DFT results

Task: estimate the WC result for scandium aluminate (ScAlO₃) (space group No. 148).
Answer: Hill-averaged shear modulus GH 100.3 GPa, Hill-averaged Young's modulus 259.3 GPa, c11 367.0 GPa, c12 171.5 GPa and c13 121.0 GPa
In the lab, ScAlO3 (perovskite, Pnma) shows a shear modulus of 140 GPa (isotropic aggregate value).

Q: What does MACE-MPA-0 (machine-learned potential) give for Al₃NiPt₄ (space group No. 156)?
A: The Hill-averaged shear modulus GH is 52.89 GPa, the Hill-averaged Young's modulus is 144.0 GPa, the c11 is 213.0 GPa, the c12 is 136.2 GPa, the c13 is 139.4 GPa and the c33 is 336.5 GPa.

Task: estimate the CHGNet 0.3.0 (machine-learned potential) result for indium antimonide (InSb) (space group No. 59) (remark: doubtful: the cell is unstable against strain in DFT).
Answer: Hill-averaged shear modulus GH 4.21 GPa, Hill-averaged Young's modulus 12.10 GPa, isotropic Poisson ratio (VRH) 0.438, polycrystalline longitudinal sound velocity 2.387 km s⁻¹, vt (polycrystal) 0.794 km s⁻¹ and ΘD (elastic) 87.11 K
In experiments on InSb (F-43m), the shear modulus is 23 GPa (isotropic average), the Poisson's ratio is 0.298 (isotropic average of measured elastic constants), the longitudinal speed of sound is 3.8 km/s, the transverse speed of sound is 1.91 km/s (293 K) and the Debye temperature is 202 K. In experiments on InSb (zincblende, F-43m), the Young's modulus is 61.9 GPa (isotropic polycrystal average).

Task: estimate the DFT-PBEsol result for osmium diselenide (OsSe₂) (space group No. 58).
Answer: Hill-averaged shear modulus GH 98.10 GPa, Hill-averaged Young's modulus 245.1 GPa, isotropic Poisson ratio (VRH) 0.249, polycrystalline longitudinal sound velocity 5.277 km s⁻¹ and vt (polycrystal) 3.050 km s⁻¹

Q: What does SevenNet-l3i5 (machine-learned potential) give for CIn (space group No. 225) (same cell size and shape as InN)?
A: The Hill-averaged shear modulus GH is 41.89 GPa, the Hill-averaged Young's modulus is 117.7 GPa, the c11 is 237.9 GPa, the c12 is 188.4 GPa, the c44 is 59.61 GPa and the isotropic Poisson ratio (VRH) is 0.404.

Task: estimate the DFT-PBE result for InGaAlSb3 (space group P3m1).
Answer: Hill-averaged shear modulus GH 23.72 GPa, Hill-averaged Young's modulus 60.00 GPa, c11 77.10 GPa, c12 27.01 GPa, c13 22.84 GPa and c33 83.48 GPa

Task: estimate the DFT-PBE result for lead metasilicate (PbSiO₃) (space group No. 221).
Answer: Hill-averaged shear modulus GH 116.0 GPa, Hill-averaged Young's modulus 291.4 GPa, c11 268.5 GPa, c12 164.8 GPa and c44 197.2 GPa
In the lab, PbSiO3 (amorphous) shows a Young's modulus of 44.08 GPa.

Q: What does MACE-MPA-0+D3(BJ) (machine-learned potential) give for Al₃LuO₆ (space group No. 146)?
A: The Hill-averaged shear modulus GH is 104.9 GPa, the Hill-averaged Young's modulus is 267.6 GPa, the c11 is 378.8 GPa, the c12 is 166.2 GPa, the c13 is 103.5 GPa and the c33 is 307.3 GPa.